Q: What does rev-vdW-DF2//r²SCAN+rVV10 give for the reaction N-SiH2Cl* + N2H4 → N-SiH2(NHNH2)* + HCl (co-reactant's ligand exchange; following N-H* + SiH2Cl2 → N-SiH2Cl* + HCl; the grafted Si is bonded to one NH of the surface) on β-Si3N4(0001) with 6.0 NH2 and 6.0 NH per nm² (1.50 nm² cell) (remark: not checked against measurements)?
A: The pre-reaction adsorption energy, negative when bound is -0.37 eV.

Q: What does RPBE//PBE0-D3(BJ) give for the gas-phase reaction Hdmap → CH3CHCHN(CH3)CH3 + H2O (Hdmap: 1-dimethylamino-2-propanol) (remark: not checked against measurements)?
A: The reaction enthalpy at 298 K is 1.7 kJ/mol.

Q: What does one-shot HSE06 on r²SCAN+rVV10 orbitals and geometries give for a free-standing Hf₀.₅Zr₀.₅O₂ slab (parent phase: polar orthorhombic Pca21, orientation: (001), cation layers: 4) (polar axis [001], Hf planes alternating with Zr planes, adsorbed F⁻ (positive face) and F on O sites (negative face), each at a coverage of 1 per 26 Å²) (remark: not checked against measurements; rough, as the bare film leaves this phase)?
A: The reaction energy ΔE_r of the bare film with HF, releasing H₂O, per pair of charges placed on the faces (negative if exothermic) is -1.238 eV.

Task: estimate the RPBE//rev-vdW-DF2 result for the reaction cyclo[CH(SiH2)CHCHCHCH]* → (Cp)* + SiH2* on Si-terminated ZrSi2(021) (axes c < a < b).
Answer: E_a from the adsorbed reactant 0.62 eV

Q: What does RPBE give for H diffusion along the Σ11 (113)[1-10] symmetric tilt grain boundary in fcc Rh (remark: the same calculation in r2SCAN missed its lab check)?
A: The activation energy Q for diffusion parallel to [11̄0], incl. any defect formation is 0.27 eV, the activation energy Q for diffusion parallel to [332̄], incl. any defect formation is 0.39 eV, the minimum activation energy over directions, referenced to bulk diffusion is -0.10 eV and the Q_gb,min − Q_bulk + E_seg is -0.24 eV.

Task: estimate the r²SCAN + Landauer transport result for the antiphase boundary on (0 0 1) with displacement vector 1/2[1 -1 0] in L12 Al3Li (remark: this method missed its lab check on pure metals' clean boundaries).
Answer: resistance–area product (RA) 0.394 fΩ m², R̄ 26.6 % and Landauer conductance per unit area 0.6748 ×10¹⁵ S/m²

Q: What does r²SCAN+rVV10 give for atomic N adsorbed on bare α-quartz SiO2(0001), closed by siloxane bridges (0.70/nm² coverage) (remark: at best metastable, as a reacted form is lower in r2SCAN+rVV10)?
A: The closest-contact distance between adsorbate N and surface O atoms not bonded to each other is 3.22 Å.

Task: estimate the r²SCAN with semicore states result for a Ga atom (bonded to 4 O at 1.81 to 1.86 Å) in amorphous Ga-Zn mixed oxide with a molar Ga-to-Zn ratio of 1:5 (quenched structure 2, no defects) (remark: such values missed their lab check; a learned potential made the glass).
Answer: ⁷¹Ga quadrupolar coupling constant C_Q -13.3 MHz

Task: estimate the r2SCAN result for AgCu₄Zr (F4̄3m, no. 216).
Answer: a-axis lattice constant 6.934 Å
Experiment gives it a = 6.96 Å (polycrystal, X-ray powder diffraction).

Q: What does RPBE give for an Ru adatom on the (101̄2) surface of hcp Ru (in a larger cell of 128 sites, ideal cut, lowest-energy termination) (remark: not checked against measurements; uses lower magnetic states in which it wasn't relaxed)?
A: The formation energy with respect to the bulk is 0.43 eV.

Task: estimate the ωB97M-V//ωB97X-D3(BJ) result for gaseous SnBr (name: tin monobromide) (remark: not checked against measurements).
Answer: vertical ionization energy 7.17 eV, ionization energy (adiabatic) 7.10 eV, vertical electron affinity 1.22 eV, adiabatic electron affinity E_ea 1.37 eV and anion vertical detachment energy 1.46 eV

Q: What does r2SCAN give for indium segregated at the Cu(111)∥Ru(0001) coincidence interface (A = 0.72 nm² per solute, coincidence lattice of 13:12 surface meshes, azimuthal rotation 16.1°, Ru strained by -2.7% and -2.7%) (remark: not checked against measurements; an idealized interface, with no sites tried inside the Ru)?
A: The solute segregation energy to the lowest-energy site from a substitutional site in bulk Cu (negative if bound) is -0.28 eV.

Task: estimate the r²SCAN + T-matrix and Boltzmann transport result for Be incorporated on the Al sublattice in alpha-alumina (charge state +3, off-center Be, free-carrier scattering neglected, defect concentration 1×10²⁰ cm⁻³, directionally averaged) (remark: this method missed its lab check on dopants that give free carriers).
Answer: phonon thermal conductivity at 300 K with the defect's mass mismatch but unchanged force constants 38.4 W/m·K

Q: What does r²SCAN-D4//PBE0-D3(BJ) give for gaseous HfMe2?
A: The energy of the triplet above the singlet is 22.7 kJ/mol.

Q: What does PBEsol on HSE06 geometries give for Sn on Ga's site with added H (charge +2; 0.5 Å into the amorphous InGaZnO4 from the interface; nearest its centre are O at 0.9 Å, H at 1.2 Å and Sn at 1.3 Å) in a stack of non-crystalline Al₂O₃ layer over a non-crystalline InGaZnO₄ underlayer (remark: atoms' shifts narrowly missed their lab check; one small model of the interface; includes a wider rearrangement of the stack; atoms move off their sites)?
A: The defect-induced O 1s BE shift in the initial-state approximation (one atom, 0.9 Å from the defect center) is 0.34 eV, the defect-induced O 1s BE shift in the initial-state approximation (one atom, 2.2 Å from the defect center) is 0.12 eV, the defect-induced O 1s BE shift in the initial-state approximation (one atom, 2.6 Å from the defect center) is 1.21 eV, the defect-induced O 1s BE shift in the initial-state approximation (one atom, 2.7 Å from the defect center) is -1.14 eV, the defect-induced Zn 2p BE shift in the initial-state approximation (one atom, 2.7 Å from the defect center) is 0.07 eV and the defect-induced O 1s core-level binding energy shift (initial-state approximation, single atom at 2.8 Å from the defect centre, lower-valued of 2 groups there) is -0.22 eV.

Task: estimate the HSE06 result for the O-site N dopant in a-InGaZnO₄ (270 K/ps quench) (O site, d(O–Zn) = 2.00, 2.00 Å, d(O–In) = 2.09 Å and d(O–Ga) = 2.26 Å in the defect-free cell) (remark: a learned potential made the glass; not checked against measurements, and a related check on crystals missed; the RPA puts such levels lower in energy; one site in one model; includes a lasting rearrangement of the glass).
Answer: (+/-) thermodynamic transition level below the conduction band edge 0.42 eV

Task: estimate the HSE06 result for the nitrogen-on-oxygen substitutional defect in amorphous indium-gallium-zinc oxide (In:Ga:Zn molar ratio of 2:1:3) (on a threefold-coordinated O site with Zn (1.85, 2.10 Å) and In (2.15 Å) neighbors in the pristine host) (remark: a learned potential made the glass; not checked against measurements, and a related check on crystals missed; one site in one model).
Answer: (+/-) thermodynamic transition level above the valence band edge 1.52 eV

Task: estimate the r²SCAN+rVV10 result for layered hexagonal (held flat) Al0.75Sc0.25N with La on 8.33% of the cation sites (clamped to the wurtzite phase's (0001) plane at -2% biaxial strain, one quasi-random Al32Sc12La4N48 cell).
Answer: average effective coordination number of Al 3.3, average bond distance of Al to its bonded neighbors 1.817 Å, average effective coordination number of La 3.8, average bond distance of La to its bonded neighbors 2.250 Å, average effective coordination number of Sc 3.8 and average bond distance of Sc to its bonded neighbors 2.022 Å

Task: estimate the transition-state theory on rev-vdW-DF2 on r²SCAN+rVV10 geometries result for one Ar atom on free-standing pristine hexagonal bilayer SiO2 (remark: not checked against measurements; rough, by a factor of ten or more; no tunnelling).
Answer: log10 of the number of permeation-barrier crossings per pore per second from feed gas at 1 bar and 25 °C -14.0 and log10 of the number of permeation-barrier crossings per pore per second from feed gas at 1 bar and 400 °C -2.9

Task: estimate the scalar-relativistic r²SCAN result for the isolated neutral Ar–Ru diatomic system (most stable electronic state found, plus sign indicates excess positive charge on the Ru side).
Answer: dipole moment at a separation of 3.25 Å -0.74 D

Task: estimate the rev-vdW-DF2//r²SCAN+rVV10 result for the reaction [CH3O]* + Ru(EtCp)2 → EtCp* + [CH3O]Ru(EtCp) (Ru(EtCp)2 = bis(ethylcyclopentadienyl)ruthenium) at a full inhibitor layer of trimethoxy(phenyl)silane (bound by SiPh(OMe)3 → SiC8H11O2* + CH3O*; 1.1 per nm²) on clean TiN (100) facet (1.78 nm² supercell) (remark: not checked against measurements).
Answer: reaction energy from the separated reactants to the separated products 3.51 eV

Task: estimate the scalar-relativistic PBE0 result for the isolated neutral La–Os diatomic system (most stable electronic state found, E = 0 for the dissociated atoms) (remark: not checked against measurements; lacks spin-orbit coupling, which matters here).
Answer: pair interaction energy at an interatomic distance of 1.8 Å -1.233 eV and pair interaction energy at an interatomic distance of 2 Å -4.500 eV

Task: estimate the rev-vdW-DF2 result for the reaction Mo(N(CH3)2)4* → Mo(N(CH3)2)3* + N(CH3)2* on Si-terminated tetragonal MoSi2(112) precovered with 3.6 N(CH3)2 per nm² (1.65 nm² cell) (remark: this method missed its lab check on clean surfaces' barriers; the clean surface's value is doubtful; DFT didn't follow the whole path; it binds differently on the clean surface).
Answer: change in apparent activation energy relative to the clean surface, both measured from the gas phase 2.70 eV

Q: What does r²SCAN+rVV10 give for monoclinic (P21/c) ZrO2 with Al on 12.5% of the cation sites and compensating vacancies on 3.12% of the O sites, with the dopants filling adjacent cation planes in turn, normal to the polar phase's b axis (stress-free, Zr28Al4O62 cell) (remark: not checked against measurements; the monoclinic phase is strongly distorted)?
A: The average ion-clamped dielectric constant ε_∞ is 4.60.